Computed values

ZrSi2C3 (Imm2), -3.6% biaxial strain in the (100) plane by PET-MAD-S 1.6 (machine-learned potential) => energy relative to the unstrained cell 40.94 meV/atom, mean in-plane stress, positive in tension -15.61 GPa
tetragonal Pd4RuCo3Si4 (#121) by r2SCAN => density of states within about 0.4 eV of the Fermi level 0.560 states/eV per atom, spin polarisation near the Fermi level -57.63 %, largest spin moment on one atom 1.340 μB
monoclinic Al2Ag2SSe3 (#5), +2.4% uniaxial strain along [100] by r2SCAN => volume 24 Å³/atom
Cs2KRhH6 (Fm-3m) by PBEsol => lowest optical phonon at the zone centre (negative if imaginary) 68.19 cm⁻¹
rhombohedral ErCsS2 (#166), +2.4% biaxial strain in the (0001) plane, other dimensions held by PET-OMat-S (machine-learned potential) (remark: without LO-TO splitting) => top optical phonon 252 cm-1
CsCl2 (I4/mmm), -1.5% uniaxial strain along [100], other dimensions held by PBEsol (remark: without LO-TO splitting) => top optical phonon 344 cm-1
tetragonal Mg2RbKSb2 (#99) by r2SCAN => lattice constant a 4.853 Å, lattice constant c 8.442 Å, density 3.480 g/cm³, mean distance to the nearest neighbour 3.176 Å, mean distance from K to its 18 nearest neighbours 4.147 Å
rhombohedral InPd3Ca2 (#166) by HSEsol => lowest optical phonon at the zone centre (negative if imaginary) 73.45 cm⁻¹
tetragonal HfSn2O4 (#135) by r2SCAN => static permittivity 16
CdHgZn6Te8 (P3m1) by r2SCAN (remark: without LO-TO splitting) => top optical phonon 198 cm-1
hexagonal ordered Ba0.875Sr0.125O (#187) by LDA (remark: doubtful: it includes the strain energy of another functional's geometry) => energy of mixing from BaO and SrO in the P63/mmc structure 12.38 meV/atom
Sn3GeSe4 (Pm), -2.25% uniaxial strain along [010], other dimensions held by r2SCAN+rVV10 => energy relative to the unstrained cell 3.445 meV/atom, uniaxial stress, positive in tension -1.906 GPa
AlAsO4 (P3121) by r2SCAN => volume 14 Å³/atom; vs expt.: volume 13.63 Å³/atom (293 K, diffraction)
Mg4Mn4Si3Ge (I4mm), +1.5% uniaxial strain along [110], other dimensions held by PBEsol (remark: not the ground state) => net moment 0.6 μB/atom
monoclinic Sc2Te2Se (#9) by r2SCAN => volume 28 Å³/atom
monoclinic Na2TeBr3Cl3 (#8) by PBEsol (remark: without LO-TO splitting) => top optical phonon 265 cm-1